{"compound": "MnFeNi6", "space_group": "No. 225", "system": "(001) biaxial strain, ε = -0.75%", "method": "MACE-MPA-0 (machine-learned potential)", "atomic volume [A^3/atom]": 11.2}
{"compound": "HfMoSi2C4", "space_group": "No. 156", "method": "r²SCAN", "atomic volume [A^3/atom]": 12.3}
{"compound": "InGa2As3", "space_group": "No. 186", "method": "r2SCAN+D3(BJ)-ATM", "atomic volume [A^3/atom]": 24.3}
{"compound": "In2GaP3", "space_group": "No. 119", "method": "LDA", "atomic volume [A^3/atom]": 23.0}
{"compound": "In7NP3As3", "space_group": "No. 44", "method": "GFN1-xTB (tight binding)", "atomic volume [A^3/atom]": 25.4}
{"compound": "LiAg2Ge", "space_group": "No. 225", "method": "MACE-MPA-0 (machine-learned potential)", "atomic volume [A^3/atom]": 16.5, "lab value": "volume = 15.82 Å³/atom (diffraction)"}
{"compound": "InBAs2", "space_group": "No. 115", "method": "GGA-PBEsol", "atomic volume [A^3/atom]": 20.1}
{"compound": "MnCoPtNi", "space_group": "Pmmm", "method": "PET-OMat-S (machine-learned potential)", "atomic volume [A^3/atom]": 12.5}
{"compound": "Ru3Pt", "space_group": "Pmm2", "system": "-0.8% uniaxial strain along [010]", "method": "PET-OMat-S (machine-learned potential)", "atomic volume [A^3/atom]": 14.2}
{"compound": "CsRbAg4I6", "space_group": "No. 38", "system": "uniaxially strained by +2.4% along [010]", "method": "GGA-PBEsol", "atomic volume [A^3/atom]": 38.1}
{"compound": "YCrCo4", "space_group": "Immm", "method": "GGA-PBE", "atomic volume [A^3/atom]": 13.9}
{"compound": "ZrTa2", "space_group": "No. 227", "method": "AM05", "atomic volume [A^3/atom]": 19.6}
{"compound": "ScTaO4", "space_group": "No. 65", "system": "(001) biaxial strain, ε = -1.2%", "method": "MACE-MPA-0 (machine-learned potential)", "atomic volume [A^3/atom]": 12.0}
{"compound": "LaBiAl2O6", "space_group": "I-42m", "system": "-0.5% uniaxial strain along [001]", "method": "SevenNet-0 (machine-learned potential)", "atomic volume [A^3/atom]": 11.0}
{"compound": "W5Mo2", "space_group": "Fmmm", "system": "+3% biaxial strain in the (001) plane", "method": "PET-OMat-S (machine-learned potential)", "atomic volume [A^3/atom]": 16.6}
{"compound": "InBAsSb", "space_group": "No. 160", "method": "PET-MAD-S 1.6 (machine-learned potential)", "atomic volume [A^3/atom]": 22.3}
{"compound": "AlSc4N5", "space_group": "No. 87", "method": "PET-OMat-S (machine-learned potential)", "atomic volume [A^3/atom]": 11.0}
{"compound": "Cu3TaSe2S2", "space_group": "No. 35", "system": "(001) biaxial strain, ε = +1%", "method": "PET-MAD-S 1.6 (machine-learned potential)", "atomic volume [A^3/atom]": 22.1}
{"compound": "PtNi", "space_group": "No. 166", "method": "GGA-PBEsol", "atomic volume [A^3/atom]": 13.0}
{"compound": "W3MoS8", "space_group": "No. 187", "system": "under 1.5 GPa", "method": "GFN1-xTB (tight binding)", "atomic volume [A^3/atom]": 16.7}
{"compound": "MgZn3O4", "space_group": "No. 8", "system": "under 5 GPa", "method": "GGA-PBEsol", "atomic volume [A^3/atom]": 11.5}
{"compound": "InLiO", "space_group": "No. 123", "system": "under 7.5 GPa", "method": "PET-MAD-S 1.6 (machine-learned potential)", "atomic volume [A^3/atom]": 12.2}
{"compound": "ZrSiO4", "space_group": "P-421m", "system": "at 2.5 GPa", "method": "r²SCAN", "atomic volume [A^3/atom]": 10.1, "lab value": "ZrSiO4 (I41/amd) at ambient pressure: volume = 10.94 Å³/atom (diffraction)"}
{"compound": "TiCrAlC", "space_group": "No. 156", "system": "under 2 GPa", "method": "SevenNet-l3i5 (machine-learned potential)", "atomic volume [A^3/atom]": 12.3}
{"compound": "GeSiC2", "space_group": "No. 186", "method": "r²SCAN", "atomic volume [A^3/atom]": 11.2}
{"compound": "Pb2ZrHfO6", "space_group": "P4/mmm", "method": "GGA-PBEsol", "atomic volume [A^3/atom]": 14.0}
{"compound": "InGaAl2Sb4", "space_group": "P3m1", "system": "-2% biaxial strain in the (0001) plane", "method": "GGA-PBEsol", "atomic volume [A^3/atom]": 29.5}
{"compound": "Zn2SnGeO6", "space_group": "C2/m", "system": "+2% uniaxial strain along [001]", "method": "GGA-PBEsol", "atomic volume [A^3/atom]": 11.6}
{"compound": "rock-salt SnTe", "space_group": "Fm-3m", "system": "+1% biaxial strain in the (110) plane", "method": "PET-MAD-S 1.6 (machine-learned potential)", "atomic volume [A^3/atom]": 33.0, "lab value": "unstrained SnTe (Fm-3m): volume = 31.45 Å³/atom (diffraction)"}
{"compound": "ScN", "space_group": "Fm-3m", "system": "+2% uniaxial strain along [111]", "method": "GGA-PBEsol", "atomic volume [A^3/atom]": 11.3, "lab value": "unstrained ScN (Fm-3m): volume = 11.39 Å³/atom (diffraction)"}
{"compound": "Sn3C", "space_group": "No. 156", "method": "LDA", "atomic volume [A^3/atom]": 22.8}
{"compound": "La2ZnPbSi2", "space_group": "No. 44", "method": "MACE-MPA-0 (machine-learned potential)", "remark": "doubtful: it relaxed to a cell whose proportions differ from the given one's by over 8%", "atomic volume [A^3/atom]": 24.9}